DFT-PBE predicts that ZrGeO4 (space group Cmmm) has a bulk modulus of 198 GPa. When ZrGeO4 (I41/a) is measured, the bulk modulus is 238 GPa (high-pressure angle-dispersive powder X-ray diffraction). MACE-MPA-0 (machine-learned potential) gives TiGe (space group Fm-3m) a bulk modulus of 128 GPa. DFT (LDA) gives 3C-Ag a bulk modulus of 139 GPa. In experiments on it, the bulk modulus is 101 GPa. PET-OMat-S (machine-learned potential) predicts that B₃Al₃N₅P (space group P3m1) has a bulk modulus of 211 GPa. DFT-PBEsol predicts that 4H-Ge (space group P63/mmc) has a bulk modulus of 64 GPa. Measurements on Ge (diamond cubic, Fd-3m) find a bulk modulus of 77 GPa. EAM (force field) gives NiCo₂Fe (space group P4/mmm) a bulk modulus of 161 GPa. PET-MAD-S 1.6 (machine-learned potential) predicts that InSc₂YN₄ (space group P4mm) has a bulk modulus of 169 GPa. GFN1-xTB (tight binding) predicts that Ga₃PAs₂ (space group P3m1) (at the lattice parameters of In₃PAs₂) has a bulk modulus of 27 GPa. PET-OMat-S (machine-learned potential) gives AlGaInAs₃ (space group Imm2) a bulk modulus of 58 GPa. DFT-PBEsol predicts that B₅P₃As₂ (space group R3m) has a bulk modulus of 157 GPa. DFT-PBE predicts that Sn₂AuCo (space group P-3m1) has a bulk modulus of 99 GPa. PET-MAD-S 1.6 (machine-learned potential) predicts that Pb₂CGe (space group P3m1) has a bulk modulus of 55 GPa. Stillinger-Weber (force field) gives Hg₃S₂Se (space group P3m1) a bulk modulus of 62 GPa. PET-OMAD-S+D3(BJ) (machine-learned potential) gives Al₂Cu₂S₃Se (space group C2) a bulk modulus of 90 GPa. PET-OMat-S (machine-learned potential) gives Mg (space group Fm-3m) a bulk modulus of 28 GPa. In experiments on Mg (P63/mmc), the bulk modulus is 35.3 GPa (300 K). MACE-MPA-0 (machine-learned potential) predicts that In₂ScYO₆ (space group P-3m1) has a bulk modulus of 151 GPa.